Computed values

rhombohedral Mo₂S₂TeSe (space group R3m, rhombohedral) (m/n superlattice, m = 1, n = 1) was studied in r2SCAN+rVV10, where its E_form equals -0.8 eV per atom.
Within PBEsol, tetragonal Ca₄AsPO (space group P4/mmm, tetragonal) (m/n superlattice, m = 2, n = 2) is found to have a cell volume per atom of 22 Å³/atom.
tetragonal InGaSb₂ (space group P4̄m2, tetragonal) (m/n superlattice, m = 3, n = 3) was studied in PBE (remark: doubtful), where its Debye temperature from elastic wave velocities equals 186.6 K.
tetragonal TiNbRu₂Al₄ (space group P4̄m2, tetragonal) was studied in PBE, where its density of states within about 0.4 eV of the Fermi energy equals 0.410 states/eV per atom.
Within TPSS, tetragonal Cd₄MgZnN₄ (space group P4/mmm, tetragonal) (m/n superlattice, m = 1, n = 1) is found to have a density of states within about 0.4 eV of the Fermi energy of 0.179 states/eV per atom.
Within PBEsol, hexagonal DyIr₃B₂ (space group P6/mmm, hexagonal) is found to have a density of states within about 0.4 eV of the Fermi energy of 1.135 states/eV per atom, a spin polarisation in the vicinity of the Fermi level of -71.25 % and a max. atomic spin moment ms of 4.678 μ_B.
Within PBEsol, monoclinic LaScAg₂O₄ (space group P2/c, monoclinic) (m/n superlattice, m = 2, n = 2) is found to have a cell volume per atom of 16 Å³/atom.
Within PBEsol, rhombohedral InAlSb₂ (space group R3m, rhombohedral) is found to have a harmonic mean of the directional hole effective masses of 0.072 m_0.
Within optB88-vdW, hexagonal Ba₂AgAuBi₂ (space group P6̄m2, hexagonal) (m/n superlattice, m = 1, n = 1) is found to have an E_form of -0.8 eV per atom.
Within r2SCAN, trigonal CaMg₂Bi₂ (space group P3̄m1, trigonal) is found to have an E_form of -0.7 eV per atom.
A sheet of Sb2SeTe2 (two layers, parallel, Se over a deeper Te) was studied in PBE+D3(BJ), where its binding energy per unit area between the two layers equals 0.451 J m⁻².
Within PET-OMat-S (machine-learned potential), cubic ZrPtGe (space group F4̄3m, cubic) is found to have a cell volume per atom of 20 Å³/atom. When ZrPtGe (Pnma) is measured, the volume is 16.91 Å³/atom (295 K, diffraction).
A two-dimensional structure of GeScSbSe₄ (parallel-stacked bilayer, Se on top of Sc) was studied in PBE+D3(BJ) (remark: doubtful: the gap is so narrow that the bands may be crossed or inverted), where its computed minimum direct band gap equals 0.092 eV.
Within LDA, a two-dimensional structure of TaS₂ (parallel-stacked bilayer, S on top of S) is found to have a work function Φ of 5.2 eV.
tetragonal CsSc₂CAs (space group P4mm, tetragonal) was studied in HSEsol, where its computed band gap equals 1.6 eV.
Within r2SCAN+D3(BJ), trigonal TaNbSeSTe₂ (space group P3m1, trigonal) (m/n superlattice, m = 1, n = 1) is found to have a computed band gap of 0.0 eV.
Al2B2N2AsP (space group P3m1) (1 + 1 superlattice) was studied in PBE, where its electron effective mass equals 0.27 m_0.
hexagonal KSnP (space group P6₃mc, hexagonal) was studied in LAK, where its harmonic mean of the directional hole effective masses equals 0.468 m_0.
monoclinic TaSb₂ (space group C2/m, monoclinic) was studied in PBEsol, where its density of states within about 0.4 eV of the Fermi energy equals 0.204 states/eV per atom.
Within PBE, In2AlGaP2As2 (space group P1) (2 + 2 superlattice) is found to have a cell volume per atom of 25 Å³/atom.
Within rVV10, orthorhombic NbMoSSe₃ (space group Pmm2, orthorhombic) is found to have a cell volume per atom of 21 Å³/atom.
Within PBE, orthorhombic Ca₂SrMgSi₂ (space group Pmc2₁, orthorhombic) (m/n superlattice, m = 1, n = 1) is found to have a crystal density of 2.540 g/cm^3, an average nearest-neighbour interatomic distance of 2.954 Å, a unit-cell edge length a of 4.717 Å, a b lattice parameter of 9.079 Å, a unit-cell parameter c of 7.579 Å and an average distance from Mg to its 4 nearest neighbors of 2.866 Å.
Within PBEsol, cubic Laves phase HfV₂ is found to have a cell volume per atom of 16 Å³/atom. In the lab, it shows a volume of 16.87 Å³/atom (diffraction).
monoclinic InZnSiN₃ (space group Cc, monoclinic) was studied in PBEsol, where its harmonic mean of the directional hole effective masses equals 0.806 m_0.